First-principles data

Crystal  Space group  System  Functional  Remark  Calculated band gap Eg [eV]  expt.
2H-aluminium nitride  -  (10-10)-plane biaxial strain: -0.5%  PBE+D3(BJ)  -  4.41  unstrained AlN (wurtzite, P63mc): band gap = 6.2 eV (300 K, direct)
RbICl2 (rubidium dichloroiodate)  No. 166  -  TPSS  -  2.27  -
AlSb (aluminium antimonide)  No. 216  at 6 GPa  GW (G₀W₀@PBE)  -  1.58  AlSb (F-43m) at ambient pressure: band gap = 1.58 eV (indirect)
VCoSi  F-43m  -  HSE06  -  1.50  -
pyrite FeS2  Pa-3  at 20 GPa  PBEsol  -  0.21  -
elemental bismuth-I  -  at 4 GPa  PBE  -  0.00  Bi (R-3m) at ambient pressure: smallest direct gap = 0.01 eV (0 K, L-point gap of a semimetal, indirect band overlap)
zircon-type lutetium(III) phosphate  -  at 3 GPa  PBEsol  -  6.08  LuPO4 (I41/amd) at ambient pressure: band gap = 8.27 eV (approximate value)
hcp La  P63/mmc  -1.5% biaxial strain in the (10-10) plane  PBEsol  -  0.00  unstrained La (phase not stated): band gap = 0 eV (a metal, no gap)
AlBN2  Cm  +0.5% biaxial strain in the (001) plane  HSE06@PBE  -  4.24  -
rock-salt tin antimonide  No. 225  -  RPBE  -  0.00  SnSb (alloy, R-3m): band gap = 0 eV (metallic, no gap)
InAlN2  No. 156  -  GW (G₀W₀@PBE)  -  1.66  Al0.5In0.5N (alloy, wurtzite, P63mc): optical gap = 2.56 eV (film, sputtered on sapphire, degenerate n-type 10^20-10^21 cm-3, Burstein-Moss shifted)
fluorite cadmium difluoride  -  (001)-plane biaxial strain: +1.6%  HSE06@PBE  -  4.99  unstrained CdF2 (Fm-3m): band gap = 8.0 eV (approximate value)
diamond-cubic germanium  -  at 6 GPa  PBEsol  -  0.33  -
zinc-blende cadmium(II) telluride  No. 216  (001)-plane biaxial strain: -1%  HSE06@PBE  -  1.45  unstrained CdTe (F-43m): band gap = 1.45 eV (bulk)
TiTaNb2N4  P4mm  on the lattice of HfTaNb2N4  PBE  -  0.00  -
MgBe2N2  No. 164  at 1.5 GPa  HSE06@PBE  -  5.46  -
zinc-blende boron nitride  -  at 8 GPa  r2SCAN  -  5.00  BN (zincblende, F-43m) at ambient pressure: band gap = 6.4 eV (300 K, indirect)
gamma-copper monoiodide  -  -  r2SCAN  -  1.68  band gap = 2.95 eV
LaPb3  No. 221  at 8 GPa  PBEsol  -  0.00  LaPb3 (Pm-3m) at ambient pressure: band gap = 0 eV (a metal, no gap)
cubic perovskite CsHgF3  -  at 5 GPa  mBJ  -  2.79  -
rock-salt caesium chloride  -  -  GW (G₀W₀@PBE)  -  7.58  CsCl (CsCl type, Pm-3m): band gap = 8.3 eV (mostly low-temperature values)
GaInAs2  R-3m  -  revPBE  -  0.00  Ga0.5In0.5As (alloy, F-43m): band gap = 0.81 eV
LuH2 (lutetium dihydride)  No. 225  at the lattice parameters of LaH2  LDA  -  0.00  unstrained LuH2 (cubic fluorite, Fm-3m): band gap = 0 eV (metallic, no gap)
Li2O (dilithium oxide)  No. 225  (001)-plane biaxial strain: -1%  PBE  -  4.97  unstrained Li2O (Fm-3m): band gap = 8.0 eV
Al3P2Sb  No. 156  at the lattice parameters of Al3P2As  PBE  doubtful: so small a gap may close between the k-points  0.03  -
antifluorite Na2S  Fm-3m  -  B3LYP  -  3.98  -
AlBNP  No. 156  -  HSE06@PBE  -  2.06  -
TaVN2  No. 25  at the lattice parameters of TaNbN2  PBE  -  0.00  -
SrPd5  P6/mmm  on the lattice of SrAg5  LDA  -  0.00  -
rock-salt strontium monotelluride  No. 225  -  PBE  -  1.81  smallest direct gap = 3.6 eV (optical spectroscopy)
Al2PAs  P-4m2  -  LDA  -  1.24  -
fcc Ir  Fm-3m  at 8 GPa  PBEsol  -  0.00  Ir (fcc, Fm-3m) at ambient pressure: band gap = 0 eV (a metal, no gap)